{"compound": "SnPb2Si13", "space_group": "P-42m", "method": "SG4", "remark": "without LO-TO splitting", "ω_max(Γ) [cm^-1]": 473}
{"compound": "tetragonal Ga2NiRu2", "space_group": "I4mm", "method": "MACE-MPA-0 (machine-learned potential)", "remark": "without LO-TO splitting", "ω_max(Γ) [cm^-1]": 196}
{"compound": "cubic CrFe2Mn", "space_group": "Fm-3m", "method": "MACE-MPA-0 (machine-learned potential)", "remark": "without LO-TO splitting", "ω_max(Γ) [cm^-1]": 214}
{"compound": "trigonal FrKNaSb", "space_group": "P-3m1", "method": "DFT-PBEsol", "remark": "without LO-TO splitting", "ω_max(Γ) [cm^-1]": 147}
{"compound": "hexagonal C2Ti2V", "space_group": "P63/mmc", "method": "MACE-MPA-0 (machine-learned potential)", "remark": "without LO-TO splitting", "ω_max(Γ) [cm^-1]": 590}
{"compound": "cubic AlCu2Y", "space_group": "Fm-3m", "method": "DFT (r2SCAN)", "remark": "without LO-TO splitting", "ω_max(Γ) [cm^-1]": 244}
{"compound": "orthorhombic AlB4CrMn2", "space_group": "Pmmm", "method": "hybrid DFT (HSE06)", "remark": "without LO-TO splitting", "ω_max(Γ) [cm^-1]": 943}
{"compound": "orthorhombic In3SiSn4", "space_group": "Cmmm", "method": "PET-OMAD-S (machine-learned potential)", "remark": "doubtful; without LO-TO splitting", "ω_max(Γ) [cm^-1]": 180}
{"compound": "tetragonal Al2AsP", "space_group": "P-4m2", "system": "with the lattice vectors of Ga2PAs", "method": "CHGNet 0.3.0 (machine-learned potential)", "remark": "without LO-TO splitting", "ω_max(Γ) [cm^-1]": 322}
{"compound": "cubic TlY3", "space_group": "Pm-3m", "method": "hybrid DFT (HSE06)", "remark": "without LO-TO splitting", "ω_max(Γ) [cm^-1]": 169}
{"compound": "tetragonal As4GeIn2Zn", "space_group": "I-42m", "method": "DFT-PBEsol", "remark": "without LO-TO splitting", "ω_max(Γ) [cm^-1]": 248}
{"compound": "orthorhombic CoIrSr", "space_group": "Imma", "method": "DFT-PBEsol", "remark": "without LO-TO splitting", "ω_max(Γ) [cm^-1]": 204}
{"compound": "hexagonal MgNi2Y", "space_group": "P63/mmc", "method": "MACE-MPA-0 (machine-learned potential)", "remark": "without LO-TO splitting", "ω_max(Γ) [cm^-1]": 281}
{"compound": "monoclinic C6H5N3OS", "space_group": "P21", "system": "at 6 GPa", "method": "PET-MAD-S 1.6+D3(BJ) (machine-learned potential)", "remark": "without LO-TO splitting", "ω_max(Γ) [cm^-1]": 3227}
{"compound": "monoclinic AgCu4Ni5Sb2", "space_group": "Cm", "method": "MACE-MPA-0 (machine-learned potential)", "remark": "without LO-TO splitting", "ω_max(Γ) [cm^-1]": 220}
{"compound": "Na2CdSnCl6", "space_group": "R3", "method": "DFT-PBEsol", "remark": "without LO-TO splitting", "ω_max(Γ) [cm^-1]": 245}
{"compound": "Sc3Sb2Te", "space_group": "P63/mmc", "method": "MACE-MPA-0 (machine-learned potential)", "remark": "without LO-TO splitting", "ω_max(Γ) [cm^-1]": 207}
{"compound": "rhombohedral GaSb5Sc2Y2", "space_group": "R-3m", "method": "PET-OMAD-S (machine-learned potential)", "remark": "without LO-TO splitting", "ω_max(Γ) [cm^-1]": 204}
{"compound": "orthorhombic HgO6V2", "space_group": "Amm2", "method": "MACE-MPA-0+D3(BJ) (machine-learned potential)", "remark": "without LO-TO splitting", "ω_max(Γ) [cm^-1]": 991}
{"compound": "CsAgO2", "space_group": "Pmmm", "method": "MACE-MPA-0 (machine-learned potential)", "remark": "without LO-TO splitting", "ω_max(Γ) [cm^-1]": 430}
{"compound": "galena (PbS)", "system": "(110) in-plane biaxial strain of +0.5%", "method": "DFT-PBEsol", "remark": "without LO-TO splitting", "ω_max(Γ) [cm^-1]": 73, "experimental value": "unstrained PbS (Fm-3m): highest zone-centre phonon 65.04 cm⁻¹ (300 K, zone-centre TO phonon)"}
{"compound": "AlBN2", "space_group": "P-4m2", "system": "+1.5% biaxial strain in the (110) plane", "method": "DFT-PBEsol", "remark": "without LO-TO splitting", "ω_max(Γ) [cm^-1]": 1050}
{"compound": "Al2Ge2O7", "space_group": "P43212", "method": "MACE-MPA-0 (machine-learned potential)", "remark": "without LO-TO splitting", "ω_max(Γ) [cm^-1]": 880}
{"compound": "orthorhombic BaCu5Mg5Sr", "space_group": "Pmmm", "method": "PET-OMat-S (machine-learned potential)", "remark": "without LO-TO splitting", "ω_max(Γ) [cm^-1]": 296}